Experimentally, NaCa2Si3O8(OH) (P-1) has a volume of 11.99 Å³/atom (diffraction). r²SCAN predicts that pectolite (NaCa₂Si₃O₈(OH)) has a volume per atom of 12.0 A^3/atom.
r²SCAN predicts that the tantalum niobium carbide Ta₂NbC₂ (#15) has a volume per atom of 13.0 A^3/atom.
r²SCAN gives Sc₃O₂S₂ (#12) a volume per atom of 15.9 A^3/atom.
r2SCAN+rVV10 predicts that the lithium chloride LiCl₂ (#2) has a volume per atom of 20.8 A^3/atom.
r²SCAN gives intermetallic SrAgAu₂Zn (#119) a volume per atom of 22.1 A^3/atom.
r²SCAN gives intermetallic Ca₃MgNi₈ (#160) a volume per atom of 14.5 A^3/atom.
r²SCAN predicts that the calcium tungsten oxide Ca₂WO₅ (#62) has a volume per atom of 12.7 A^3/atom.
r²SCAN gives Ca2AgZn3Ge4 (P-4m2) a volume per atom of 19.5 A^3/atom.
r²SCAN predicts that intermetallic Y₅Sc₅Sn₆ (#38) has a volume per atom of 25.8 A^3/atom.
r2SCAN+rVV10 predicts that the potassium thorium bromide K₂ThBr₆ (#14) has a volume per atom of 35.5 A^3/atom.
In the lab, NH4Ho(SO4)2·H2O (P21/c) shows a volume of 10.07 Å³/atom (296 K, diffraction). r²SCAN predicts that NH₄Ho(SO₄)₂·H₂O (#14) has a volume per atom of 9.9 A^3/atom.
r²SCAN predicts that Ca2Au3In (Fmmm) has a volume per atom of 23.2 A^3/atom.
r2SCAN+rVV10 predicts that Tl3Ge2Br2Cl5 (I4/mmm) has a volume per atom of 29.2 A^3/atom.
r2SCAN+rVV10 predicts that RbKPaCl6 (P-31c) has a volume per atom of 35.3 A^3/atom.
Measurements on KPbCr2F9 (Pnma) find a volume of 14.23 Å³/atom (293 K, diffraction). r2SCAN+U predicts that the potassium lead chromium fluoride KPbCr₂F₉ (#62) has a volume per atom of 14.2 A^3/atom.
r²SCAN predicts that intermetallic Ti₄V₃Cr₅ (#38) has a volume per atom of 13.8 A^3/atom.
r²SCAN predicts that the calcium rhodium zinc germanide Ca₂RhZn₃Ge₄ (#115) has a volume per atom of 18.7 A^3/atom.
When SrSiN2 (P21/c) is measured, the volume is 13.81 Å³/atom (diffraction). r²SCAN gives SrSiN₂ (#15) a volume per atom of 12.9 A^3/atom.
r²SCAN gives intermetallic Fe₄Rh₅Pt (#123) a volume per atom of 13.7 A^3/atom.
r2SCAN+rVV10 gives GdCI (#12) a volume per atom of 25.2 A^3/atom.
r²SCAN predicts that Zr2Sb (Pnma) has a volume per atom of 22.8 A^3/atom.
r²SCAN predicts that intermetallic CaCoIn₄ (#63) has a volume per atom of 22.8 A^3/atom.
When Pr2NiO4 (P42/ncm) is measured, the volume is 13.10 Å³/atom (diffraction). r2SCAN+U gives LTT Pr₂NiO₄ a volume per atom of 13.4 A^3/atom.
r²SCAN gives Sr3Mg4Ga4 (Immm) a volume per atom of 26.5 A^3/atom.
r2SCAN+rVV10 gives the rubidium silver indium chloride Rb₂AgInCl₆ (#148) a volume per atom of 27.3 A^3/atom.
r²SCAN gives the silver copper sulfide AgCu₅S₄ (#59) a volume per atom of 17.5 A^3/atom.
r²SCAN gives Li5NpO6 (C2/m) a volume per atom of 9.5 A^3/atom.
r2SCAN+rVV10 predicts that the gallium tin bromide GaSnBr₃ (#161) has a volume per atom of 33.1 A^3/atom.
r²SCAN predicts that the lithium plutonium oxide Li₃PuO₄ (#139) has a volume per atom of 10.3 A^3/atom.
r²SCAN gives intermetallic Fe₅Ga (#12) a volume per atom of 12.0 A^3/atom.
In the lab, C5H12BaCl2O11P2 (C2/m) shows a volume of 11.50 Å³/atom (120 K, diffraction). r2SCAN+rVV10 gives C₅H₁₂BaCl₂O₁₁P₂ (#12) a volume per atom of 11.2 A^3/atom.
r²SCAN predicts that CrFeCo6 (P-6m2) has a volume per atom of 11.0 A^3/atom.